Simulation summary

1. orthorhombic barium indate, (001) biaxial strain, ε = +1%: DFT-PBEsol volume 17.1 Å³/atom; vs measured: unstrained Ba2In2O5 (Ima2): volume = 16.97 Å³/atom (diffraction)
2. LuCuO$_2$ [R$\bar{3}$m, rhombohedral]: vdW-DF-C09 volume 14.4 Å³/atom
3. Cs$_3$TiF$_6$ [I4/mmm, tetragonal]: DFT (LDA) volume 19.7 Å³/atom
4. K$_2$CdSiTe$_4$ [Fmm2, orthorhombic], (010) biaxial strain, ε = +1.5%: DFT-r2SCAN volume 34.2 Å³/atom
5. Ba$_4$Cu$_8$SnBiAs$_6$ [I$\bar{4}$2m, tetragonal]: DFT-PBEsol volume 20.4 Å³/atom
6. InSbSe2 [R3m]: r2SCAN+rVV10 volume 28.0 Å³/atom
7. barium azide (BaN$_6$) [P2$_1$/m, monoclinic]: PET-OMat-S (machine-learned potential) volume 17.0 Å³/atom
8. lanthanum zirconate pyrochlore, (001) biaxial strain, ε = -2%: DFT-PBEsol volume 13.7 Å³/atom; vs measured: unstrained La2Zr2O7 (Fd-3m): volume = 14.35 Å³/atom (diffraction)
9. Hf5AlRh4 [P4/mmm], at 3 GPa: DFT-r2SCAN volume 17.1 Å³/atom
10. palladium diselenide (PdSe$_2$) [Pa$\bar{3}$, cubic], pressure: 10 GPa: DFT-PBEsol volume 17.9 Å³/atom; vs measured: PdSe2 (Pbca) at ambient pressure: volume = 21.20 Å³/atom (diffraction)
11. V2Pd [Cmmm]: PET-OMAD-S (machine-learned potential) volume 13.5 Å³/atom
12. SnGe3Se3Te [Pm], +1.2% biaxial strain in the (001) plane: rev-vdW-DF2 volume 26.4 Å³/atom
13. HfCr$_3$C$_2$N$_2$ [C2/m, monoclinic]: DFT-HSE06 volume 9.1 Å³/atom
14. InAl$_4$P$_4$Sb [R3m, rhombohedral]: DFT-r2SCAN volume 23.1 Å³/atom
15. Ta$_6$AgAu [P4/mmm, tetragonal]: DFT-r2SCAN volume 17.8 Å³/atom
16. CBr$_4$N$_2$S$_3$ [Pna2$_1$, orthorhombic]: optB88-vdW volume 23.8 Å³/atom
17. Ge$_4$Si$_3$C [R3m, rhombohedral], (11$\bar{2}$0) biaxial strain, ε = -1.5%: GFN1-xTB (tight binding) volume 20.4 Å³/atom
18. C$_8$H$_{18}$N$_4$O$_6$ [P2$_1$/c, monoclinic], pressure: 2 GPa: rVV10 volume 7.5 Å³/atom; vs measured: C8H18N4O6 (P21/c) at ambient pressure: volume = 8.67 Å³/atom (100 K, diffraction)
19. HfSiC$_2$ [P6$_3$mc, hexagonal]: DFT-r2SCAN volume 13.1 Å³/atom
20. Nb$_2$CrMo [P4/mmm, tetragonal]: DFT-r2SCAN volume 15.8 Å³/atom
21. Ti$_4$TaC$_5$ [I4/m, tetragonal], pressure: 5 GPa: DFT-PBEsol volume 10.0 Å³/atom
22. Co$_2$O [Pnnm, orthorhombic]: DFT-HSE06 volume 10.9 Å³/atom
23. Hf$_7$Mo [P4/mmm, tetragonal]: DFT-HSE06 volume 21.9 Å³/atom
24. C$_4$H$_{10}$N$_2$O$_4$ [P2$_1$2$_1$2$_1$, orthorhombic], pressure: 2 GPa: rVV10 volume 7.5 Å³/atom; vs measured: C4H10N2O4 (P212121) at ambient pressure: volume = 8.11 Å³/atom (diffraction)
25. ordered Zn$_{0.5}$Cd$_{0.5}$Se$_2$ [P2$_1$/c, monoclinic]: BLYP volume 25.7 Å³/atom
26. CuInSnTeSe3 [P1], +2.4% uniaxial strain along [010]: DFT-PBEsol volume 27.3 Å³/atom
27. Al$_2$TaNbO$_8$ [Pnc2, orthorhombic], pressure: 12 GPa: DFT-PBEsol volume 9.6 Å³/atom
28. Sr$_2$Co$_2$In [Immm, orthorhombic], FM ordering: DFT-PBEsol volume 22.6 Å³/atom
29. Mn$_6$GaSn [P4/mmm, tetragonal]: MACE-MPA-0 (machine-learned potential) (remark: not the ground state) volume 13.7 Å³/atom
30. Ta3B4 [Immm], +1.2% biaxial strain in the (001) plane: SCAN+rVV10 volume 10.4 Å³/atom; vs measured: unstrained Ta3B4 (Immm): volume = 10.30 Å³/atom (diffraction)
31. MgHgZn$_2$Te$_4$ [Ama2, orthorhombic]: PET-OMAD-S+D3(BJ) (machine-learned potential) volume 29.7 Å³/atom
32. iron(III) bromide (FeBr$_3$) [R$\bar{3}$, rhombohedral], pressure: 0.5 GPa: rVV10 volume 26.4 Å³/atom